Simulation summary

RuNbN₂ (Pmm2, #25) by GGA-PBEsol -> theoretical band gap 0.00 eV
cubic perovskite GeTiO₃ by GGA-PBE -> theoretical band gap 2.10 eV
WMoTe4, sheet by revPBE -> theoretical band gap 1.02 eV
TaNbGa6 (P4/mmm), +1.5% biaxial strain in the (001) plane by GGA-PBEsol -> theoretical band gap 0.00 eV
HfSnO₄ (Cmmm, #65) by HSE06@PBE -> theoretical band gap 4.18 eV
HfTiO4 (I-4m2), +1% biaxial strain in the (001) plane by HSE06 -> theoretical band gap 3.70 eV [measured: HfTiO4 (orthorhombic, Pbcn): optical gap 3.42 eV (film, annealed, indirect allowed transition, XPS Hf:Ti 0.38:0.62, optical absorption)]
zinc-blende AlN, -2% biaxial strain in the (111) plane by HSE06 -> theoretical band gap 4.52 eV [measured: unstrained AlN (zincblende, F-43m): band gap 5.34 eV]
K₃Cl₂I (P6̄m2, #187), at 2 GPa by LDA -> theoretical band gap 3.20 eV
Ga₂Al₄N₃Sb₃ (P3m1, #156), at 1.5 GPa by r²SCAN -> theoretical band gap 0.00 eV
LiCdP (F4̄3m, #216), on the lattice of LiZnP by revPBE -> theoretical band gap 1.25 eV [measured: unstrained LiCdP (half-Heusler, F-43m): band gap 1.3 eV]
hieratite (K₂SiF₆) by LDA -> theoretical band gap 7.91 eV [measured: optical gap 9.6 eV (powder, 7.3 K, exciton peak in synchrotron VUV luminescence excitation spectrum)]
In₆P₅As (P3m1, #156) by HSE06@PBE -> theoretical band gap 1.01 eV
2H-SiC, started as wurtzite by WC -> theoretical band gap 2.16 eV [measured: band gap 3.2 eV (2H)]
WSeTe (P6̄m2, #187) by PBE+D3(BJ) -> theoretical band gap 0.73 eV
PbGeSe₂ (P4/mmm, #123), on the lattice of CdPbSe2 by PW91 -> theoretical band gap 0.00 eV
AgTaO₃ (R3̄c, #167) by HSE06@PBE -> theoretical band gap 3.76 eV